How well do first-principles methods describe C8H8N2O2 (C2/c)?

Volume: calculated: r²SCAN+D4 8.87 Å³/atom; rVV10 9.037 Å³/atom; r²SCAN+D3(BJ) 8.958 Å³/atom; HSE06+D3(BJ) 9.303 Å³/atom | experiment: 9.38 Å³/atom (133 K, diffraction)